ZnSiN₂ (zinc silicon nitride) (space group R3m, No. 160) / PBEsol+D3 / orientationally averaged effective hole mass (harmonic average): 0.624 m₀ / G_VRH: 82.63 GPa / Young's modulus (Voigt–Reuss–Hill average): 216.3 GPa / C11: 331.4 GPa / C12: 135.3 GPa
8H-carborundum, +0.8% uniaxial strain along [1-100] / PBE / average strain perpendicular to the loading direction: -0.112 %
GaAlAsSb (space group R3m, No. 160) / PBE / formation enthalpy: -0.27 eV/atom
TaNbTe₅ (tantalum niobium telluride) (space group Pm, No. 6) / PBE / density of states within about 0.2 eV of the Fermi energy: 0.722 states/eV per atom
intermetallic MnCo₃Pt₂Pd₂ (space group Pmmm, No. 47) / MACE-MPA-0 (machine-learned potential) / formation enthalpy: -0.07 eV/atom
Ga5PAs3Sb (space group Cm) / PBEsol / atomic volume: 23.2 Å³ per atom
intermetallic CoPd (space group P-6m2, No. 187), -2.4% uniaxial strain along [11-20] / PBEsol / a: 2.655 angstrom / unit-cell edge length c: 4.209 angstrom / ρ: 10.87 g/cc / mean nearest-neighbour distance: 2.589 angstrom / shortest Pd–neighbor distance in the first coordination shell: 2.589 angstrom / longest Pd–neighbour distance in the first coordination sphere: 2.655 angstrom
Li2IrMoO6 (space group R3) / r²SCAN / density of states within about 0.2 eV of the Fermi energy: 0.362 states/eV per atom / spin polarization near EF: -94.40 % / largest local magnetic moment (spin contribution): 0.624 μ_B
TiGe3O8 (space group C2/m), +1% biaxial strain in the (010) plane / PBEsol / orientationally averaged effective hole mass (harmonic average): 1.490 m₀ / ΔE vs. the undeformed cell: 1.882 meV per atom / average in-plane stress (σxx + σyy)/2 (tensile > 0): 3.475 GPa
Fe3Co2Mn (space group P4/mmm), on the lattice of Fe3Co2Pt / RPBE / magnetization M: 2.45 μB/atom
In₂Ga₃As₅ (indium gallium arsenide) (space group I-4m2, No. 119), +2.25% uniaxial strain along [110], other dimensions held / MACE-MPA-0 (machine-learned potential) (remark: without LO-TO splitting) / highest-frequency Γ mode without LO–TO splitting: 235 cm-1 [observed: unstrained In0.4Ga0.6As (alloy, F-43m): highest zone-centre phonon 260 cm⁻¹ (far-infrared reflectivity)]
BaB₆ (barium boride) (space group Pm-3m, No. 221) / r²SCAN (remark: doubtful: so small a gap may close between the k-points) / calculated energy band gap: 0.02 eV